{"compound": "lithium magnesium selenide Li₂MgSe₂", "space_group": "R3m, No. 160", "system": "bands: hse06, direction: fastest, kelvin: 300, field: 100, length: 50, alpha: 0.63", "method": "ensemble Monte Carlo (on r²SCAN's valleys corrected by HSE06, with an input set by hand)", "remark": "with an input chosen by hand", "maximum of the electron velocity–field curve [10⁷ cm/s]": 1.35, "electric field to reach 90% of the maximum electron drift velocity [kV/cm]": 96, "drop in electron drift velocity from its peak to its value at twice the peak field [%]": 11, "electron drift velocity at 100 kV/cm [10⁷ cm/s]": 1.24, "ensemble-averaged electron energy at a field strength of 100 kV/cm [eV]": 0.104, "transient electron drift velocity averaged over the initial 50 nm at 100 kV/cm [10⁷ cm/s]": 1.22}
{"compound": "intermetallic Zr₄Tc", "space_group": "I4/m, No. 87", "method": "r2SCAN meta-GGA", "volumetric mass density [g cm⁻³]": 7.29, "energy relative to the most stable decomposition products [meV/atom]": -11, "cohesive energy [eV per atom]": 6.00, "total DOS at the Fermi energy [per eV per atom]": 0.97}
{"compound": "lanthanum aluminum fluoride LaAlF₆", "space_group": "R-3m, No. 166", "method": "TASK", "theoretical energy difference ΔE_g between the smallest direct and fundamental band gaps in TASK [eV]": 0.05}
{"compound": "intermetallic In₄Bi₃ (131) surface", "space_group": "Cmcm, No. 63", "method": "r²SCAN+rVV10", "remark": "perhaps lowered by a distortion", "surface energy σ [J/m2]": 0.57}
{"compound": "LiMg₂BTe₄", "space_group": "I-42m, No. 121", "method": "B3LYP", "ΔE_f [eV per atom]": -0.71}
{"compound": "intermetallic Ni₂PdSn₄", "space_group": "R-3m, No. 166", "method": "r2SCAN meta-GGA", "bulk modulus K [GPa]": 111}
{"compound": "Li₃MgGeP₃", "space_group": "Cc, No. 9", "method": "r²SCANh", "net spin moment [μB per atom]": 0.00}
{"compound": "Mg₇Se₄S₃", "space_group": "R-3, No. 148", "system": "temperature: 300", "method": "Boltzmann equation in PET-MAD, on a structure that the potential relaxed and DFT didn't", "Γ_4ph/Γ_total of heat-carrying modes (300 K, BTE, ML potential) [%]": 5.9, "MFP below which phonons contribute 50% of κ_lat at 300 K (ML potential, BTE) [nm]": 31.5, "BTE-calculated a-axis lattice thermal conductivity κ_L at T = 300 K using a machine learning potential (MLP) [W/mK]": 2.95, "BTE-calculated LTC along the b axis at 300 K using a machine-learning force field (MLFF) [W/mK]": 2.95, "lattice thermal conductivity along [001] at 300 K obtained by solving the BTE with MLIP force constants [W/mK]": 3.11}
{"compound": "calcium yttrium silicide Ca₂YSi₅", "space_group": "Amm2, No. 38", "method": "r²SCAN+rVV10", "width of the photon-energy interval showing hyperbolic behaviour [eV]": 0.00, "chroma C*": 3, "CIE L*": 76, "CIELAB red–green component": -1, "b* color value (+ yellow, − blue)": 2, "lowest plasma energy E_p over electric-field directions [eV]": 2.31}
{"compound": "zinc chromium nitride ZnCr₂N₃", "space_group": "Immm, No. 71", "method": "r2SCAN meta-GGA", "shear modulus μ [GPa]": 124, "elastic modulus [GPa]": 316}
{"compound": "Be₂SiO₄", "space_group": "I-42d, No. 122", "experimental value": "Be2SiO4 (R-3): band gap 8.5 eV (single crystal, 300 K, estimate from VUV reflection and luminescence excitation spectra)", "method": "HSEsol", "theoretical E_g [eV]": 8.11}
{"compound": "barium magnesium niobium oxide Ba₂MgNbO₆", "space_group": "Fm-3m, No. 225", "method": "r2SCAN meta-GGA", "transport spin polarization (negative if minority spins dominate) [%]": -100, "minimum plasma frequency over all directions [eV]": 1.79, "ω_p (maximum over directions) [eV]": 1.79, "resistivity scaling figure of merit ρ_0 × λ [10⁻¹⁶ Ω m²]": 30.6, "resistivity × electron MFP, best axis [10⁻¹⁶ Ω m²]": 30.6, "ρλ along the worst axis [10⁻¹⁶ Ω m²]": 30.6}